1. HInSSi [P2$_{1}$/m, no. 11]: r²SCAN high-frequency dielectric constant ε$_{∞}$ (r2SCAN) 6.96
2. Ra3Au2 [R-3m]: r2SCAN with the coupling to phonons Sommerfeld constant γ from r2SCAN 4.07 mJ/(mol K²)
3. O$_{3}$PoRb$_{2}$ [P2$_{1}$/c, no. 14]: r²SCAN calculated lowest direct bandgap 3.67 eV
4. Ge$_{4}$S$_{5}$Zn [P3m1, no. 156]: r2SCAN+rVV10 ΔE$_{f}$ -0.33 eV per atom
5. KMgAs [P4/nmm]: r2SCAN, of the electrons alone index of refraction 2.424, refractive index anisotropy (Δn) 0.269
6. O$_{2}$Te [C2/c, no. 15]: PBEsol calculated lowest direct bandgap 3.36 eV [lab value: O2Te (alpha-O2Te (paratellurite), P41212): smallest direct gap = 3.79 eV (powder, diffuse reflectance spectroscopy)]
7. copper sulfide (CuS) [F$\bar{4}$3m, no. 216]: r²SCAN average volume per atom 17.2 A^3/atom [lab value: CuS (P63/mmc): volume = 16.82 Å³/atom (55 K, diffraction)]
8. B$_{8}$Ba$_{3}$S$_{16}$Yb [P422, no. 89], temperature: 300: r²SCAN lattice thermal conductivity along the most conductive direction at room temperature (BTE, r2SCAN) 15.03 W/m·K, lattice contribution to the thermal conductivity at room temperature (directional average, single isotope per element, r2SCAN + BTE) 6.42 W/m·K, four-phonon scattering fraction for heat-carrying modes at room temperature from the Boltzmann transport equation with r2SCAN 5 %, phonon mean free path at 50% cumulative lattice thermal conductivity at room temperature (BTE, r2SCAN) 13.5 nm
9. lithium radium bromide (LiRaBr$_{3}$) [Pm$\bar{3}$m, no. 221]: DD-r2SCANH with spin-orbit coupling E$_{g}$^dir − E$_{g}$ (DD-r2SCANH) 0.00 eV
10. holmium scandium niobium carbide (HoScNb$_{2}$C$_{4}$) [Imma, no. 74]: r²SCAN average volume per atom 12.4 A^3/atom
11. F$_{6}$H$_{3}$N [P2$_{1}$, no. 4]: the Bethe-Salpeter equation for an X-ray absorption spectrum (on r2SCAN's bands) BSE absorption cross-section at the first N K-edge peak 25.26 Mb
12. Th2OsGe2 [C2/m]: r²SCAN D$_{calc}$ 11.47 g/cm3, ΔE vs. competing phases 39 meV per atom, cohesive energy (E$_{coh}$) 6.24 eV per atom, density of states at the Fermi level 0.36 per eV per atom